FeOs2VO8 [Cmcm] was studied in PBE+U, where its V/N equals 10.9 A^3/atom.
Within MACE-MPA-0 (machine-learned potential), SbGaAlP3 [Imm2] is found to have a V/N of 23.3 A^3/atom.
ordered Ge0.25Si0.75 [Cm] was studied in MACE-MPA-0 (machine-learned potential), where its V/N equals 22.5 A^3/atom.
Within PBE, Ga3AlP3Sb [Amm2] is found to have a V/N of 23.1 A^3/atom.
Within Tersoff (force field), Ge4Si3 [R3m] (biaxially strained by -3.6% in the (0001) plane) is found to have a V/N of 20.3 A^3/atom.
demicheleite-(I) (BiSI) was studied in r²SCAN+D3(BJ), where its V/N equals 31.1 A^3/atom. Experiment gives it a volume of 29.62 Å³/atom (diffraction).
Within SevenNet-l3i5+D3(BJ) (machine-learned potential), ordered AlAs0.75Sb0.25 [Cm] is found to have a V/N of 24.6 A^3/atom.
Zr3Mo3C2N4 [P3m1] was studied in PBE, where its V/N equals 11.6 A^3/atom.
Within rSCAN, SnCSi6 [P-42m] (+0.75% [001] uniaxial strain) is found to have a V/N of 18.7 A^3/atom.
Within revPBE+D3(BJ), GaB3P4 [P-43m] is found to have a V/N of 13.1 A^3/atom.
Within PBE, NiPt3Pd2Au2 [Fmm2] (biaxially strained by +1.5% in the (010) plane) is found to have a V/N of 15.9 A^3/atom.
Pt3Ni3Sn2 [P-4m2] (-2.4% [110] uniaxial strain) was studied in PET-MAD-S 1.6 (machine-learned potential), where its V/N equals 14.5 A^3/atom.
HfO2 [Pca2_1] (biaxially strained by -1% in the (001) plane) was studied in PBE, where its V/N equals 11.1 A^3/atom. In experiments on unstrained HfO2 (P21/c), the volume is 11.53 Å³/atom (diffraction).
Within PBE, BaH2 [Fm-3m] is found to have a V/N of 21.3 A^3/atom. Experimentally, BaH2 (Pnma) has a volume of 18.54 Å³/atom (diffraction).
Within bond-order (force field), ordered Cd0.5Zn0.5Te [P3m1] (biaxially strained by +1.5% in the (0001) plane) is found to have a V/N of 31.3 A^3/atom.
Within PBE, β-AlNi (biaxially strained by +4.5% in the (111) plane) is found to have a V/N of 13.0 A^3/atom. When unstrained AlNi (Pm-3m) is measured, the volume is 11.96 Å³/atom (diffraction).
Within PBEsol, Hf4C3N [Cmmm] (+1.5% [100] uniaxial strain) is found to have a V/N of 12.1 A^3/atom.
YAlO3 [I4/mcm] (external pressure of 16 GPa) was studied in MACE-MPA-0+D3(BJ) (machine-learned potential), where its V/N equals 9.4 A^3/atom. When YAlO3 (P63/mmc) at ambient pressure is measured, the volume is 12.34 Å³/atom (diffraction).
Within PBEsol, ordered Hf0.25Zr0.75N [Pm-3m] is found to have a V/N of 11.7 A^3/atom.
Within MACE-MPA-0 (machine-learned potential), Cu3Au-type ZnPt3 is found to have a V/N of 15.1 A^3/atom. Measurements on it find a volume of 14.75 Å³/atom (diffraction).
Within PBE, Ag2PbO2 [C2/c] is found to have a V/N of 18.7 A^3/atom. As measured, Ag2PbO2 (C2/c) has a volume of 17.30 Å³/atom (diffraction).
Within PET-MAD-S 1.6 (machine-learned potential), MnP-type PtSi is found to have a V/N of 15.2 A^3/atom. As measured, PtSi (Pnma) has a volume of 14.95 Å³/atom (diffraction).
Within MACE-MPA-0 (machine-learned potential), CdZnSSe [P3m1] is found to have a V/N of 24.9 A^3/atom.
half-Heusler YAuSn was studied in rev-vdW-DF2, where its V/N equals 25.3 A^3/atom. In the lab, YAuSn (P63mc) shows a volume of 22.87 Å³/atom (diffraction).
Within PET-OMAD-S (machine-learned potential), 4H-SiC [P63mc] is found to have a V/N of 10.4 A^3/atom. Experimentally, SiC (R3m) has a volume of 10.33 Å³/atom (diffraction).
Within MACE-MPA-0+D3(BJ) (machine-learned potential), ordered GaSe0.5S0.5 [R3m] is found to have a V/N of 23.5 A^3/atom.
μ-Nb6Fe7 [R-3m] (biaxially strained by +2% in the (0001) plane) was studied in PBE, where its V/N equals 14.3 A^3/atom.
TiSO5 [Pnma] was studied in PBE, where its V/N equals 14.1 A^3/atom. When it is measured, the volume is 12.95 Å³/atom (298 K, diffraction).
Within PBE, NbWB4 [P-6m2] is found to have a V/N of 9.5 A^3/atom.
ordered MoS1.5Se0.5 [P3m1] (+2.4% [11-20] uniaxial strain) was studied in PET-MAD-S 1.6+D3(BJ) (machine-learned potential), where its V/N equals 18.8 A^3/atom.
CrNbN2 [P-6m2] was studied in PBEsol (remark: not the ground state), where its V/N equals 9.3 A^3/atom.
ZnSnO2 [P4mm] was studied in PBE+D3(BJ), where its V/N equals 16.7 A^3/atom.